crystal, symmetry, system, theory, atomic volume [A^3/atom], expt.
CGe2, I4_1/amd, -, PBEsol, 15.1, -
Ba2Ca2As2O, I4/mmm, -, SCAN, 26.9, -
LiNbCoAl, F-43m, -, PET-OMat-S+D3(BJ) (machine-learned potential), 12.7, -
Sr4Bi2O, I4/mmm, -, MACE-MPA-0 (machine-learned potential), 32.0, -
K3Mg2BiO6, C2/m, -, HISS+SOC, 13.4, -
AlTe, R3m, -, rev-vdW-DF2, 31.4, -
ZrSi2-type HfGe2, -, -1.5% equibiaxial strain in (010), MACE-MPA-0 (machine-learned potential), 17.5, unstrained HfGe2 (Cmcm): volume 18.03 Å³/atom (diffraction)
Ga5PAs3Sb, R3m, +2.25% uniaxial strain along [11-20], PBEsol, 23.5, -
HfCu4Au, F-43m, -, OFR2, 13.4, -
NaGeSb, P3m1, -, vdW-DF3-opt2, 27.5, -
YTlSTe, R3m, -, N12-SX, 31.2, -
Lu4S4TeSe, C2/m, -, SG4, 26.0, -